First-principles data

- Cd$_4$TiCaSb$_4$ in P2/m: RPBE mean atomic volume 28.7 Å³ per atom
- SnRuPb$_2$O$_6$ in Pmm2: MACE-MPA-0 (machine-learned potential) heat of formation -1.27 eV atom⁻¹
- ZnCd$_2$MgO$_4$ in Pm, +1.8% shear strain between [100] and [010]: DFT-r2SCAN average nearest-neighbor distance 2.025 Å, distance from magnesium to the closest atom in its first coordination shell 1.955 Å, largest Mg–ligand distance in the first coordination shell 1.990 Å
- CrHfC$_2$ in P4/mmm: MACE-MPA-0 (machine-learned potential) (remark: not the ground state; without LO-TO splitting) highest phonon wavenumber at q = 0 (without LO–TO splitting) 661 1/cm
- α-Ta, at 12 GPa: SevenNet-0 (machine-learned potential) mean atomic volume 17.3 Å³ per atom; vs expt.: Ta (Im-3m) at ambient pressure: volume = 18.01 Å³/atom (diffraction)
- In$_3$P$_2$Sb in Imm2: DFT-PBEsol mean atomic volume 28.2 Å³ per atom
- SbGaAl$_2$N$_4$ in P3m1: PET-OMat-S (machine-learned potential) C$_{11}$ 263.1 GPa, C$_{12}$ 74.28 GPa, C$_{13}$ 31.66 GPa, C$_{33}$ 190.6 GPa, C$_{44}$ -49.87 GPa
- InCo$_4$Eu$_7$Ge$_{12}$ in P4/m: PBE+U unit-cell parameter a 10.64 Å, c lattice constant 4.445 Å
- CoIrRu in Imm2, -2.4% uniaxial strain along [001]: DFT-PBE mean atomic volume 12.8 Å³ per atom
- MoWSe$_3$Te, 2D sheet, +1.5% uniaxial strain in its plane, at right angles to a shortest lattice vector: DFT-PBEsol orientationally averaged effective hole mass (harmonic average) 0.570 m_e, total energy per atom referenced to zero strain 2.355 meV atom⁻¹, σ$_{2D}$ (uniaxial, tensile positive) 1.590 N/m
- ZnSnS$_2$ in R3m, +2.4% biaxial strain in the (0001) plane, other dimensions held: HSE06@PBE calculated VBM–CBM gap 1.35 eV
- Sc3YB2N6 in Cm, -3% biaxial strain in the (100) plane: PET-OMAD-S (machine-learned potential) total energy per atom referenced to zero strain 16.04 meV atom⁻¹, mean in-plane stress (negative in compression) -6.122 GPa
- beta-LiAl in Fd-3m, -1.5% biaxial strain in the (001) plane: SevenNet-l3i5 (machine-learned potential) wavenumber of the lowest-lying optical phonon at the Brillouin zone centre (negative if imaginary) 225.9 1/cm
- AuIn2Sn2 in Aea2, +4.5% biaxial strain in the (001) plane: DFT-PBEsol largest In–ligand distance in the first coordination shell 3.529 Å, ε$_{zz}$ (z normal to the (001) plane) -7.475 %
- In$_4$PAsSb$_2$ in Aem2: rSCAN calculated VBM–CBM gap 0.32 eV
- Hf$_2$SrBaO$_6$ in P4/mmm: DFT-r2SCAN (remark: doubtful) orientationally averaged effective hole mass (harmonic average) 1.257 m_e
- NbZr$_2$HfO$_8$ in R$\bar{3}$m, at 2.5 GPa: DFT-PBEsol unit-cell parameter a 3.544 Å, c lattice constant 34.69 Å, density 7.679 g/cm³, average nearest-neighbor distance 2.156 Å, distance from hafnium to the closest atom in its first coordination shell 2.167 Å, largest Hf–ligand distance in the first coordination shell 2.169 Å
- wurtzite ZnS in P6$_3$mc, -3% uniaxial strain along [1-100]: DFT-PBE wavenumber of the lowest-lying optical phonon at the Brillouin zone centre (negative if imaginary) 68.48 1/cm, one-third of the trace of the high-frequency dielectric tensor 5.859, n$_∞$ (orientational average) 2.421; vs expt.: unstrained ZnS (cubic): refractive index = 2.368 (wavelength not clearly stated); unstrained ZnS (zincblende, F-43m): electronic permittivity = 5
- tetragonal BaTiO3 in P4mm, +1% uniaxial strain along [100]: DFT-HSE06 calculated E$_g$ (direct) 3.606 eV; vs expt.: unstrained BaTiO3 (tetragonal, P4mm): smallest direct gap = 3.13 eV (single crystal, 298 K, from k^2 extrapolation, optical absorption edge)
- Zn$_6$MgO$_7$ in C2/m, +2.4% uniaxial strain along [010], other dimensions held: DFT-PBE calculated VBM–CBM gap 1.16 eV
- quartz-type BPO4 in P3121: optB88-vdW mean atomic volume 9.5 Å³ per atom; vs expt.: volume = 9.48 Å³/atom (diffraction)
- CrYO$_3$ in R$\bar{3}$c, -1.5% biaxial strain in the (0001) plane: DFT-PBE ε$_{zz}$ (z normal to the (0001) plane) 1.445 %
- SnSTe, 2D sheet: DFT-HSE06 (remark: doubtful: this k-mesh is coarse for a metal) E$_{vac}$ − E$_F$ 5.05 eV
- Al$_2$FeLa$_3$O$_9$ in P4/mmm: DFT-PBEsol average DOS within approximately ±0.4 eV of the Fermi level 0.185 states/eV per atom, spin polarization P close to the Fermi level -59.83 %
- GaInY$_2$O$_6$ in R3, at 4 GPa: PBE0@PBE calculated VBM–CBM gap 5.35 eV
- ScGa$_3$O$_6$ in Cm, -1.2% biaxial strain in the (001) plane: DFT-PBEsol (remark: doubtful) orientationally averaged effective hole mass (harmonic average) 3.617 m_e
- Hf3ZrO8 in Cmmm, at 5 GPa: DFT-r2SCAN largest Zr–ligand distance in the first coordination shell 2.187 Å, (V − V$_0$)/V$_0$ -1.748 %
- Zn$_2$MgO$_3$ in P3m1, -1% uniaxial strain along [1-100]: PET-OMAD-S+D3(BJ) (machine-learned potential) total energy per atom referenced to zero strain 0.403 meV atom⁻¹, σ$_{uniaxial}$ (tensile > 0) -1.100 GPa
- Ni$_3$PtPd$_3$Fe in P$\bar{4}$m2: DFT-PBEsol average DOS within approximately ±0.2 eV of the Fermi level 1.082 states/eV per atom, spin polarization P close to the Fermi level -53.40 %, largest single-site spin moment (m$_{max}$) 3.000 μB
- AlGa$_2$InO$_6$ in R3, R3 order with 50% unlike pairs: PBEsol+D3 (remark: doubtful: it includes the strain energy of another functional's geometry) energy relative to the R3 ordering with 100% unlike pairs 2.936 meV atom⁻¹
- Ga$_2$Ti$_2$CeSb in P4mm, at 0.5 GPa: DFT-PBE mean atomic volume 21.5 Å³ per atom
- RuCoNiSi6 in P3m1, -1.5% uniaxial strain along [0001]: DFT-PBE average transverse strain 0.511 %